SrLi4CTe(11-20) slab [R3m, rhombohedral], 4.3 Å slab by LDA (remark: doubtful: the cells may differ in a second way, such as a distortion that only some of them made, so their differences needn't come from the stated change) → VBM depth below vacuum 2.72 eV
Ru2CSi [P21], (100) surface, 4.4 Å film by PBEsol → DOS near E_F (about ±0.2 eV) 0.383 states/eV per atom
Sc2PdCdZn2 [Amm2, orthorhombic] by PBEsol → average volume per atom 17.4 Å³/atom
V3MoO8 [Immm, orthorhombic] by LDA (remark: doubtful) → E_form -2.69 eV atom⁻¹
Pb3CdSSe3 [R3m] by r2SCAN → cell parameter a 4.246 Å, lattice parameter c 41.58 Å
W2MoSi6 [Fmmm, orthorhombic] by MACE-MPA-0 (machine-learned potential) → B_0 288 GPa
Al5P3As2 [Cm], neutral As vacancy (site 2 of 2), 30-atom cell by PBEsol (remark: doubtful) → cell spin magnetic moment 0.323 μ_B, largest on-site spin moment 0.024 μ_B
HfSnO4(100) slab [Cmmm, orthorhombic], 10.2 Å slab by r2SCAN → E_surf 1.26 J m⁻²
Ge2C3Si3 [P3m1, trigonal] by GFN1-xTB (tight binding) (remark: doubtful: the cell and its end members may not have kept one structure) → Ge5Si3–C5Si3 mixing energy (P3m1 endmembers as reference) 132.0 meV atom⁻¹
PbFCl(11-20) slab [P63/mmc, hexagonal], 6.4 Å slab by PBE → E_surf 0.27 J m⁻²
AlBSb2 [R3m, rhombohedral], Hg at the Al position, on 1 of 7 sublattice sites by PBEsol → energy of substitution 0.55 eV
ordered Ba0.5Sr0.5O2 [Pmn21, orthorhombic] by PBEsol → cell parameter a 5.074 Å, unit-cell edge length b 8.161 Å, lattice parameter c 5.497 Å, mass density 4.216 g/cm3, average nearest-neighbor distance 1.843 Å, minimum distance between any two atoms 1.489 Å
In3GaAlSb5 [R3m, rhombohedral], Hf at the In position (site 2 of 3), on 1 of 12 sublattice sites by r2SCAN (remark: doubtful: the moment doesn't fit the electron count, so bands are partly filled on this k-mesh) → cell spin magnetic moment 0.778 μ_B, largest on-site spin moment 0.293 μ_B
PbSnSeTe(11-20) slab [R3m, rhombohedral], 8.9 Å slab by LDA → computed energy gap 0.81 eV
Fe5Co(010) slab [Cmmm, orthorhombic], 8.0 Å slab by MEAM (force field) → E_surf 2.31 J m⁻²
Pd4Ni2Ge3 [Amm2, orthorhombic] by PET-OMat-S (machine-learned potential) → E_form -0.45 eV atom⁻¹
ordered W0.5Mo0.5S2 [P-6m2, hexagonal] by LDA (VWN) → computed energy gap 0.73 eV [lab value: W0.5Mo0.5S2 (alloy, P63/mmc): band gap = 1.4 eV (photoluminescence at ambient conditions)]
IrCoGeSi [P21] by MACE-MPA-0 (machine-learned potential) → lowest zone-center optical phonon frequency (negative if imaginary) 76.99 cm⁻¹
Mo(110) slab, 4.5 Å slab by PBE → E_vac − E_F 4.40 eV [lab value: work function = 4.83 eV (single crystal, (110) face, field emission Fowler-Nordheim slope)]
WCrSi4(100) slab [C2/m, monoclinic], 15.3 Å slab by PBEsol (remark: doubtful) → E_surf 2.66 J m⁻²
ordered Zn0.2Cd0.8Se [Cm, monoclinic] by LDA → m_e* 0.06 m0
Ni2GeSi [Pmc21], (010) surface, 5.7 Å film by PBE → E_vac − E_F 4.41 eV
SnSi2Ge3 [P1], Al substituting for Si (site 4 of 4), 1 in 12 by PBEsol → cell parameter a 4.036 Å, unit-cell edge length b 8.135 Å, lattice parameter c 9.086 Å, average nearest-neighbor distance at the 4-coordinate dopant site 2.497 Å, relative change in volume per atom 0.301 %
ordered Al0.75Ga0.25P [P-43m, cubic], neutral P self-interstitial, pure-element reservoirs, 32-atom supercell by PBEsol → energy of formation 3.17 eV